Simulation summary

When ε-Cu3Sn (space group Cmcm) is calculated with r²SCAN, the V/N is 14 Å³/atom. In the lab, it shows a volume of 14.29 Å³/atom (293 K, diffraction).
When Ca4Be3(SeO4)F12 (space group P-4) is calculated with HSE06, the computed E_gap is 7.2 eV.
We ran r²SCAN on BaFe2Al9 (space group P6/mmm) and found that its magnetization M is 0.0 Bohr magnetons per atom.
When M'-holmium tantalate is calculated with HSE06 (remark: 4f levels left out), the computed minimum direct band gap is 6.13 eV.
When the (021) surface of BiP9 (space group P21) is calculated with r²SCAN, the surface energy γ is 0.1 J/m2.
We ran HSE06 on Al6C3N2 (space group R-3m) and found that its computed minimum direct band gap is 1.31 eV, its volumetric mass density is 3.05 g/cm^3 and its energy above the convex hull of competing phases is 102 meV atom⁻¹. When Al6C3N2 (R-3m) is measured, the density is 3.04 g/cm³.
We ran r²SCAN on LiSc4Al3 (space group P4/mmm) and found that its formation energy is -0.3 eV atom⁻¹.
We ran r²SCAN on the (011) surface of SrRhAl4 (space group Cmcm) and found that its surface energy γ is 1.1 J/m2.
When Hf5Re24 (space group I-43m) is calculated with r²SCAN, the formation energy is -0.3 eV atom⁻¹.
We ran r²SCAN on scheelite-type hafnium silicate (space group I41/a) (element: O) and found that its average screening-induced shift of the oxygen 1s level is 2.23 eV.
When LiMgScTeO6 (space group P1) is calculated with r²SCAN, the formation energy is -2.4 eV atom⁻¹.
We ran r²SCAN on LaMoN3 (space group C2/c) and found that its G is 38 GPa and its E-modulus is 100 GPa.
When a Li3Ag2AuGa4Al2O12(010) slab (space group C2/m) is calculated with r²SCAN, the surface energy γ is 1.4 J/m2.
We ran r²SCAN+rVV10 on Ba3Ge2O4 (space group R-3m) and found that its bulk modulus B is 75 GPa.
When palmierite-type barium phosphate is calculated with r²SCAN, the formation energy is -3.2 eV atom⁻¹. In experiments on it, the formation enthalpy is -992 kcal/mol (298 K).
When the (110) surface of BaPd7ClF15 (space group Pm) is calculated with r²SCAN, the surface energy γ is 0.5 J/m2.
When Ti3Pd2Te (space group I4/mmm) is calculated with r²SCAN, the formation energy is -0.6 eV atom⁻¹.
When the H_i defect in Zr2O2SeS (space group P4/nmm) is calculated with r²SCAN+rVV10, against HSE06's band edges, the depth of the donor charge transition level from the CBM is 0.11 eV, the acceptor level position above E_v is 1.25 eV, the trap depth of the deepest defect level, relative to the nearest band edge is 0.11 eV and the ΔE_form(H_i, q = +1) at the VBM is 1.46 eV.
When VCo3Cu (space group R-3m) is calculated with r²SCAN (remark: the magnetic order is undecided), the magnetization M is 0.0 Bohr magnetons per atom.
We ran r²SCAN on a Nb6O(11-1) slab (space group C2/m) and found that its surface energy γ is 2.4 J/m2.
When B2 VMn is calculated with r²SCAN, the average vacancy-set energy is 2.87 eV.
We ran r²SCAN on CsNa4LiLu8Y2O18 (space group C2/m) and found that its magnetization M is 0.0 Bohr magnetons per atom.
We ran HSE06+D3 on Sr5Bi2S8 (space group C2/m) and found that its magnetization M is 0.0 Bohr magnetons per atom.
We ran r²SCAN on a PtCu3(111) slab (space group I4132) (slab: large) and found that its E_ads of H2O (r2SCAN) is -0.47 eV, its E_ads of NH3 (r2SCAN) is -0.91 eV and its r²SCAN relative adsorption energy ΔΔE_ads(H2O − NH3) is 0.44 eV.